First-principles data

[PET-OMAD-S (machine-learned potential)] Ga-Sn-Pb compound Ga4Sn3Pb (I-42m, tetragonal): formation energy = 0.1 eV per atom
[HSE03] BaCaHf2O6 (barium calcium hafnium oxide) (P4/mmm, tetragonal): theoretical min. direct gap = 5.284 eV
[DFT-PBEsol] As2Ga3InP2 (Pmm2, orthorhombic), -0.5% biaxial strain in the (001) plane: atomic volume = 23 Å3/atom
[MACE-MPA-0 (machine-learned potential)] rock-salt TbSe (Fm-3m): atomic volume = 24 Å3/atom [expt.: volume 23.65 Å³/atom (diffraction)]
[DFT-PBEsol] CdMoO6Se, two-dimensional structure, +0.5% biaxial strain in its plane: strain energy E_s = 0.144 meV/atom, mean normal membrane stress (tension positive) = 0.659 N/m
[PBE+U] Cs2NaCr3F12 (R-3m): lattice parameter a = 7.486 angstrom, length of lattice vector c = 18.88 angstrom
[hybrid DFT (HSE06)] rhombohedral perovskite AlBiO3: theoretical band-gap energy = 4.1 eV
[DFT-PBEsol] γ-FeNaO2, started as P212121 (remark: not the ground state): magnetic moment = 1.2 μ_B/atom [expt.: FeNaO2 (R-3m): saturation moment per atom 1.25 μB (in a saturating field, pulsed-field magnetization to 25 T)]